[PET-OMat-S (machine-learned potential)] InSiP (R3m): E_form = -0.10 eV atom⁻¹
[DFT-LDA] LiIO3 (P6_3), +1% uniaxial strain parallel to [0001]: electron effective mass m* = 0.59 mₑ
[HSE06 hybrid DFT] magnesium manganese oxide (Mg3MnO4) (Pmmm): E_form = -2.55 eV atom⁻¹
[PET-MAD-S 1.6+D3(BJ) (machine-learned potential)] potassium scandium fluoride (K3ScF6) (I4/m): V/N = 16.9 Å3/atom
[PET-OMAD-S (machine-learned potential)] rubidium potassium sodium antimonide (Rb4KNaSb2) (P-6m2): V/N = 42.6 Å3/atom
[HSE06 hybrid DFT] Re2Ta2S3Te5 (P3m1) (remark: doubtful: it includes the strain energy of another functional's geometry): E_form = -0.28 eV atom⁻¹
[PBEsol+DMFT] intermetallic Co7SnAl4 (P-3m1): max. long-lived d moment (PM state) = 0.788 μ_B, largest instantaneous d-electron local moment = 1.537 μ_B, effective mass enhancement = 2.245
[HSE06 hybrid DFT] intermetallic MnRh2In (P4/mmm): magnetic moment = 1.22 μB per atom
[HSE06 hybrid DFT] Pt4K2SeS5 (Cm), lattice parameters set to Rb2Pt4SeS5 values: electron effective mass m* = 0.47 mₑ
[DFT (PBEsol)] nickel tin antimonide (Ni4SnSb) (P4mm): lowest optical phonon frequency at Γ (imaginary shown as negative) = 97.89 cm⁻¹
[rigid-ion Morse (force field)] tausonite (TiSrO3), (111) in-plane biaxial strain of +2.4%, no out-of-plane cell relaxation: E_strained − E_unstrained = 17.10 meV atom⁻¹, direction-averaged in-plane stress σip (positive for tension) = 8.928 GPa
[HSE06 hybrid DFT] strontium lanthanum vanadium oxide (SrLaVO4) (Cmmm): largest atomic spin magnetic moment = 1.580 μ_B
[r2SCAN meta-GGA] intermetallic Ir2Ni (Pnma): D(E) averaged from about 0.4 eV below to about 0.4 eV above EF = 1.308 states/eV per atom
[BEEF-vdW] Sc3Hf2ZrRu3Ir3 (Imm2), -1.5% biaxial strain in the (010) plane: D(E) averaged from about 0.4 eV below to about 0.4 eV above EF = 0.336 states/eV per atom
[HSE06+D3(BJ)] ordered Ta0.5Nb0.5S2 (P-3m1), under biaxial strain of +1% in the (0001) plane: D(E) averaged from about 0.4 eV below to about 0.4 eV above EF = 0.575 states/eV per atom, E_strained − E_unstrained = 2.978 meV atom⁻¹, direction-averaged in-plane stress σip (positive for tension) = 2.752 GPa
[rVV10] barium copper telluride (BaCuTe2) (P4/nmm), (001) in-plane biaxial strain of +1%, no out-of-plane cell relaxation: D(E) averaged from about 0.2 eV below to about 0.2 eV above EF = 0.267 states/eV per atom
[DFT (PBEsol)] Cu2MgSiSSe3 (P1), P1 ordered phase, 50% dissimilar pairs: electron effective mass m* = 0.13 mₑ
[mBEEF] Sc6Te2S (C2/m): D(E) averaged from about 0.2 eV below to about 0.2 eV above EF = 0.698 states/eV per atom
[MACE-MPA-0+D3(BJ) (machine-learned potential)] chalcopyrite AlAgS2 (I-42d), under 3 GPa pressure: V/N = 20.0 Å3/atom; vs lab value: AlAgS2 (I-42d) at ambient pressure: volume 20.80 Å³/atom (diffraction)
[SevenNet-0 (machine-learned potential)] intermetallic ScMnPd4 (F-43m): lowest optical phonon frequency at Γ (imaginary shown as negative) = -53.38 cm⁻¹
[HSE06 hybrid DFT] LaSH (P-6m2), under 12 GPa pressure: calculated lowest direct bandgap = 3.204 eV, direction-averaged hole mass mh (harmonic mean) = 0.355 mₑ
[HSE06 hybrid DFT] lanthanum fluoride (LaF3) (P6_3/mmc): calculated bandgap = 9.61 eV; vs lab value: LaF3 (P-3c1): optical gap 10.1 eV (295 K, synchrotron VUV absorption edge)
[r2SCAN+rVV10] C6H3Cl3 (C2/c): calculated bandgap = 3.89 eV
[MACE-MPA-0 (machine-learned potential)] zirconium nickel silicide (Zr2Ni3Si4) (P-3m1): arithmetic mean of the Voigt and Reuss shear moduli = 39.53 GPa, Hill Young's modulus EH = 107.3 GPa, elastic stiffness constant C11 = 172.6 GPa, elastic stiffness constant C12 = 97.83 GPa, elastic stiffness constant C13 = 94.70 GPa, elastic stiffness constant C33 = 212.0 GPa
[r2SCAN meta-GGA] Sc3AlO6 (R3), at 9 GPa (remark: doubtful): electron effective mass m* = 2.29 mₑ
[DFT-LDA] SnTe3 (P4/nmm): elastic stiffness constant C33 = 85.65 GPa, elastic stiffness constant C44 = 5.27 GPa, ν_VRH = 0.365
[r2SCAN meta-GGA] chromium cobalt germanide (CrCo2Ge) (P4/mmm), under biaxial strain of +0.8% in the (110) plane: D(E) averaged from about 0.2 eV below to about 0.2 eV above EF = 0.406 states/eV per atom, mean Fermi velocity ⟨vF⟩ = 2.975 10⁵ m/s, DOS spin polarization near EF = 77.50 %, largest atomic spin magnetic moment = 2.314 μ_B, E_strained − E_unstrained = 1.253 meV atom⁻¹, direction-averaged in-plane stress σip (positive for tension) = 2.264 GPa
[B3LYP] HCoOCl (P6_3mc), ↑↓↑↓ spin order (remark: doubtful): calculated bandgap = 2.28 eV
[PET-OMat-S (machine-learned potential)] potassium indium oxide (KInO2) (R-3m): V/N = 15.1 Å3/atom
[r2SCAN meta-GGA] intermetallic TaPd (P4/nmm): elastic stiffness constant C13 = 173.0 GPa, elastic stiffness constant C33 = 294.1 GPa, elastic stiffness constant C44 = 118.6 GPa, ν_VRH = 0.352
[optB88-vdW] ZrRuIr2 (P4/mmm) (remark: without LO-TO splitting): highest phonon wavenumber at q = 0 (without LO–TO splitting) = 216 cm⁻¹
[HSE06+D3(BJ)] Al2MgGeO6 (P-3m1), lattice parameters set to MgAl2SnO6 values: calculated lowest direct bandgap = 0.502 eV